Calculated properties

Calculations on ordered In0.25Ga0.75Te0.75S0.25 (P3m1, #156) (+1% biaxial strain in the (0001) plane) with DFT-LDA yield a calculated Eg of 0.29 eV.
With GGA-PBEsol, we obtain for Cu3P (tricopper phosphide) (P6_322, #182) a calculated Eg of 0.00 eV.
Calculations on ordered Ta0.5Nb0.5Pt2Al3 (I4/mmm, #139) with r2SCAN+rVV10 yield a calculated Eg of 0.00 eV.
Calculations on O6 Sb1 Sc1 Sr2 (Fm-3m, #225) with DSH yield a calculated Eg of 7.17 eV.
With r2SCAN+SOC, we obtain for ordered Ba0.5Sr0.5CuGa (P-3m1, #164) a calculated Eg of 0.00 eV.
Calculations on Cd2MnI5Cl (Cm) (-3% uniaxial strain along [100]) with PBEsol+DMFT yield a calculated Eg of 2.72 eV.
Calculations on ordered Hf0.5Zr0.5V5 (C2/m, #12) (-0.8% biaxial strain in the (001) plane) with TM yield a calculated Eg of 0.00 eV.
Calculations on GaS (gallium monosulfide) (R-3m, #166) (-1.5% uniaxial strain along [0001], other dimensions held) with DFT-LDA yield a calculated Eg of 1.25 eV. In the lab, GaS (3-layer polytype, R-3m) shows a band gap of 2.55 eV (film, room-temperature photoluminescence).
With r2SCAN meta-GGA, we obtain for Be1 Se1 Te2 Zn2 (P3m1, #156) a calculated Eg of 1.37 eV.
Calculations on As2 Be1 Cs4 (R-3m, #166) with HSE06 hybrid DFT yield a calculated Eg of 1.47 eV.
Calculations on Pt2AgAu5 (I4/mmm) (-3% uniaxial strain along [110]) with HSE06 hybrid DFT yield a calculated Eg of 0.00 eV.
With rVV10, we obtain for L10 FeCo (P4/mmm) a calculated Eg of 0.00 eV. In experiments on FeCo (phase not stated), the band gap is 0 eV (metallic, no gap).
Calculations on La2PtCu (Amm2) (-1.2% biaxial strain in the (100) plane) with mBEEF yield a calculated Eg of 0.00 eV.
Calculations on Rb2AuI (Fm-3m) with LDA (VWN) yield a calculated Eg of 2.64 eV.
Calculations on H6 Pd1 Pt1 (R-3, #148) with PBEsol+SOC yield a calculated Eg of 0.00 eV.
With HSE06 hybrid DFT, we obtain for SrSiO3 (Pm-3m) (+3% uniaxial strain along [110], other dimensions held) a calculated Eg of 4.12 eV.